First-principles data

crystal & space group & system & measured & functional & remark & result \\
\hline
Mn2Fe2Co & C2/m & (100) surface, 11.5 Å film & - & r²SCAN & - & density of states within about 0.2 eV of the Fermi level 0.818 states/eV per atom; spin polarisation near the Fermi level 12.79 %; largest spin moment on one atom 3.665 μB \\
(11-20)-oriented hexagonal Ba3NaN surface & No. 194 & 8.3 Å thick film & bulk Ba3NaN (P63/mmc): band gap 0 eV (metallic, no gap) & GGA-PBEsol & - & calculated band gap 0.0 eV \\
zincblende SiGe & - & neutral Ge-on-Si antisite defect (Ge_Si), supercell size: 32 atoms & Si0.5Ge0.5 (alloy, amorphous): optical gap 1.45 eV (film, hydrogenated a-Si,Ge:H, about 50 at.% Ge, glow discharge, Tauc plot) & HSE & - & calculated widest gap near the Fermi level 1.102 eV; calculated gap between filled and empty levels 1.102 eV \\
hexagonal NiMoP & No. 189 & substitutional S on the P site (S_P) (3-fold site), 1/9 substitution & - & r²SCAN & doubtful: it includes the strain energy of another functional's geometry & substitution energy 1.5 eV \\
Ti2Mo5 & C2/m & (100) surface, 9.8 Å film & - & GGA-PBEsol & - & work function 3.8 eV \\
InCu3O2 & R-3m & - & - & MACE-MPA-0 (machine-learned potential) & - & lowest optical phonon at the zone centre (negative if imaginary) 37.49 cm⁻¹ \\
MgZn3O4 & P-4m2 & N substituting for O (next to 4 Zn), 1 in 16 & - & GGA-PBEsol & - & lattice constant a 3.210 Å; lattice constant c 9.144 Å; mean distance from the doped site to its 4 nearest neighbours 1.931 Å; change in volume per atom -0.107 % \\
orthorhombic NiCoSi2 & No. 26 & - & - & GGA-PBEsol & - & lattice constant a 3.105 Å; lattice constant b 5.750 Å; lattice constant c 5.194 Å; density 6.224 g/cm³; mean distance to the nearest neighbour 2.256 Å; shortest distance between two atoms 2.240 Å \\
(110)-oriented orthorhombic CrTiH surface & No. 38 & 5.0 Å thick film & - & GGA-PBEsol & doubtful & distance between the film's outermost nuclei 4.218 Å; shortest distance between two atoms 1.733 Å \\
trigonal Ti2HfN3 & No. 164 & - & - & PET-MAD-S 1.6 (machine-learned potential) & without LO-TO splitting & top optical phonon 559 cm-1 \\
tetragonal Zn4RbAs3 & No. 123 & neutral Rb vacancy (V_Rb), 32-atom host supercell, chemical potentials taken from the elemental phases & - & revTPSS & doubtful: it includes the strain energy of another functional's geometry & defect formation energy 2.0 eV \\
ScCu2 & I4/mmm & Li substituting for Cu, 1 in 18 & - & r²SCAN & doubtful: it includes the strain energy of another functional's geometry & substitution energy 0.6 eV \\
(110)-oriented tetragonal ZrTi2CN2 surface & No. 107 & 4.4 Å thick film & - & r²SCAN & - & density of states within about 0.2 eV of the Fermi level 0.463 states/eV per atom \\
rhombohedral NiCaPI & No. 160 & - & - & PBE+D3(BJ) & - & calculated band gap 0.0 eV \\
(0001)-oriented β-Sn3N4 surface & No. 176 & 6.9 Å thick film & bulk Sn3N4 (γ, spinel, Fd-3m): band gap 1.55 eV & GGA-PBEsol & - & calculated smallest direct gap 0.232 eV \\
(111)-oriented AuCu3-type Sn3Y surface & - & 8.0 Å thick film & - & GGA-PBEsol & - & surface energy 0.5 J/m2 \\